We ran r2SCAN on HfCu (Pm-3m) and found that its volume is 16.6 Å³ per atom.

When In2Pd2Cu (P-3m1) is calculated with MACE-MPA-0 (machine-learned potential), the bulk modulus is 85 GPa.

When C4H12Si (Pnma) (pressure: 6 GPa) is calculated with DD-PBE0, the calculated smallest direct gap is 9.669 eV.

When Si5Ge3Sn2 (Cm) is calculated with r2SCAN, the shortest distance from Sn to its first shell of neighbours is 2.585 Å and the longest distance from Sn to its first shell of neighbours is 2.637 Å.

When PbNa2SiSe4 (I-42m) is calculated with PBEsol, the mean electron mass is 0.44 electron masses.

When Mn3NbFe2 (P4/mmm) is calculated with SevenNet-0 (machine-learned potential) (remark: doubtful: it relaxed to a cell whose proportions differ from the given one's by over 8%), the energy of formation is -0.02 eV per atom.

When LiLa2NbO6 (P21/c) (+0.5% uniaxial strain along [001]) is calculated with PBEsol, the calculated band gap is 3.48 eV.

We ran HSE06 on Al5Ni2Co2Ru (R3m) and found that its net moment is 0.24 μB per atom.

We ran SevenNet-0 (machine-learned potential) on Au6PdTi (C2/m) and found that its energy of formation is -0.24 eV per atom.

When MnCo3 (P63/mmc) (-1% biaxial strain in the (0001) plane) is calculated with r2SCAN-L, the net moment is 0.69 μB per atom. In the lab, unstrained Co0.75Mn0.25 (alloy, Fm-3m) shows a saturation moment per atom of 0.5 μB (magnetisation).

We ran TPSS on hcp Mg (P63/mmc) (+3% biaxial strain in the (0001) plane) and found that its calculated band gap is 0.00 eV. Experimentally, unstrained Mg (P63/mmc) has a band gap of 0 eV (a metal, no gap).

When In3NAsSb (Cm) (Cm site ordering, fraction of unlike pairs = 67%) is calculated with SevenNet-0 (machine-learned potential), the shear modulus (Hill average) is 9.08 GPa, the Young's modulus (Hill average) is 25.64 GPa, the highest zone-centre vibration of the computed cell is 455.6 cm⁻¹, the energy relative to the Cm order with 33% unlike pairs is -57.08 meV/atom, the Poisson's ratio (Hill average) is 0.412 and the longitudinal speed of sound in a polycrystal is 3.233 km/s.

We ran LDA on Ga2STe2 (Imm2) and found that its hole mass (harmonic mean over directions) is 0.279 m_e.

We ran PBEsol on AlNaSi (P4/nmm) ((001) in-plane biaxial strain of -2%) and found that its density of states within about 0.2 eV of the Fermi level is 0.174 states/eV per atom, its energy relative to the unstrained cell is 6.751 meV/atom and its mean in-plane stress, positive in tension is -2.440 GPa.

We ran r2SCAN+D3(BJ) on S (C2/c) (+1.5% (100) biaxial strain, out-of-plane dimension fixed) and found that its mean electron mass is 0.84 electron masses.

When Pb2P3O10 (Cm) is calculated with r2SCAN, the calculated band gap is 0.00 eV.